| Compound | Space group | System | Theory | Remark | Result | lab value |
|---|---|---|---|---|---|---|
| AlNiCoFe | P4mm, No. 99 | - | PBEsol | - | D(E) averaged from about 0.2 eV below to about 0.2 eV above EF 0.881 states/eV per atom; average electron speed at the Fermi level 2.404 10⁵ m/s; spin polarization around the Fermi energy -58.06 %; maximum spin magnetic moment on a single atom 2.760 μ_B | - |
| ZnCd2Hg3S3Te3 | Cm | - | r2SCAN | - | average distance between Cd and its 4 nearest neighbours 2.720 Å; average distance between Zn and its 4 nearest neighbours 2.544 Å | - |
| CdZnGa4O8 | C2/m | - | r2SCAN | - | calculated VBM–CBM gap 1.28 eV | - |
| Ta2O5 | - | (010) film, about 13 Å thick | HSE03 | - | ionization potential 6.49 eV | - |
| GST-124 | R3m, No. 160 | point defect Pb_Sb (site 2 of 2), site fraction 1/8 | PET-OMat-S (machine-learned potential) | doubtful: it includes the strain energy of another functional's geometry | substitution energy E_sub -0.59 eV | - |
| HfPN3 | Amm2, No. 38 | point defect As_P, site fraction 1/6 | PET-OMat-S (machine-learned potential) | - | substitution energy E_sub 2.55 eV | - |
| Sr2PbO4-type dicadmium stannate | - | (010) surface plane, 14.9 Å thick layer | PBE+D3 | - | calculated VBM–CBM gap 0.58 eV | - |
| ZrSnS2Se2 | Pm | sheet, 1 layer | r²SCAN+D3(BJ) | doubtful | ionization potential 6.42 eV | - |
| aluminum orthophosphate | P2_1, No. 4 | (001) surface plane, 9.0 Å thick layer | PBE | - | E_surf 0.89 J m-2 | - |
| W3Ag | Pm-3m | (111) surface, 4.6 Å film | EAM (force field) | - | E_surf 1.77 J m-2 | - |
| GaSb3Se2Te4 | - | nanosheet | GLLB-SC | - | calculated VBM–CBM gap 0.26 eV | - |
| carbon | R-3m, No. 166 | nanosheet, number of layers: 1 | r2SCAN | - | work function Φ 4.30 eV | C (P63/mmc): work function 4.8 eV (film, 7 layers, Kelvin probe force microscopy in ultra-high vacuum) |
| tetragonal tungstic oxide | P4/ncc, No. 130 | - | PBE | - | formation enthalpy -2.16 eV atom⁻¹ | WO3 (P21/c): formation enthalpy -842.9 kJ/mol |
| beta-manganese(II) pyrovanadate | - | point defect Va_O (q = 0) (2-fold site), 33-atom supercell, elemental reference states | PBEsol | doubtful: it includes the strain energy of another functional's geometry | ΔEf 4.05 eV | - |
| TiZrHf2N4Br4 | Fmm2, No. 42 | nanosheet, number of layers: 1 | r²SCAN+D3(BJ) | - | formation enthalpy -1.93 eV atom⁻¹ | - |
| Ag2Mg | Cmcm, No. 63 | (001) surface plane, 4.8 Å thick layer | PBE | - | calculated VBM–CBM gap 0.00 eV | - |
| CdPbS2 | R-3m, No. 166 | (10-10) surface plane, 5.8 Å thick layer | PBEsol | - | ionization potential 5.07 eV | - |
| Ag2CuSn | Pmn21 | (100) surface, 4.6 Å film | PBEsol | - | E_surf 0.85 J m-2 | - |
| Suzuki phase CdNa6Cl8 | - | point defect Cd_Na (q = 0), 30-atom host supercell | vdW-DF | doubtful: a missing or small moment may come from starting with too little spin, or none | total magnetic moment per cell 0.000 μ_B; maximum spin magnetic moment on a single atom 0.000 μ_B | - |
| AgAlTe2 | I-42d | (110) surface, 11.0 Å film | LDA | - | ionization potential 5.55 eV | - |
| zinc gallium oxide | I4_1/amd, No. 141 | point defect In_Zn, site fraction 1/4 | PBE | doubtful: it includes the strain energy of another functional's geometry | substitution energy E_sub 1.30 eV | - |
| Li2GaAlO4 | C2/m | - | PBE | - | minimum interatomic distance 1.942 Å | - |
| AlNaGe | P4/nmm, No. 129 | (100) surface plane, 8.4 Å thick layer | PBE | - | average nearest-neighbor distance 2.758 Å; slab thickness between the outermost nuclei 6.344 Å; minimum interatomic distance 2.510 Å | - |
| PtCu4 | Immm | - | SevenNet-l3i5 (machine-learned potential) | - | cell volume per atom 12.6 Å^3/atom | - |